Calculated properties

| Crystal | Symmetry | Case | Functional | Remark | Result | measured |
|---|---|---|---|---|---|---|
| PbSiO4 | F-43m | - | DFT (r2SCAN) | - | volume 24.0 Å³/atom | - |
| In5AlP5Bi | P3m1 | - | vdW-DF-C09 | - | density of states within about 0.4 eV of the Fermi level 0.142 states/eV per atom | - |
| NbRuCo2 | I4/mmm | - | SevenNet-0 (machine-learned potential) | doubtful: it relaxed to a cell whose proportions differ from the given one's by over 8%; without LO-TO splitting | top optical phonon 204 cm-1 | - |
| AlInTa2O8 | Cm | - | PET-OMat-S (machine-learned potential) | - | shear modulus (Hill average) 55.31 GPa; Young's modulus (Hill average) 149.4 GPa; Poisson's ratio (Hill average) 0.351; longitudinal speed of sound in a polycrystal 6.086 km/s; transverse speed of sound in a polycrystal 2.916 km/s; elastic Debye temperature 410.6 K | - |
| MoPt2Se3Te3 | Cm | - | rev-vdW-DF2 | - | mean distance from the Mo site to its 6 nearest neighbours 2.698 Å | - |
| MgGa2Te4 | Ama2 | - | PET-OMat-S (machine-learned potential) | - | bulk modulus 24 GPa | - |
| CB4Cl6O | R3m | under 0.5 GPa | PET-OMat-S+D3(BJ) (machine-learned potential) | - | volume 20.7 Å³/atom | CB4Cl6O (R3m) at ambient pressure: volume = 22.69 Å³/atom (292 K, diffraction) |
| LuBiH2O2S2 | Pm | - | BLYP | - | computed band gap 2.41 eV | - |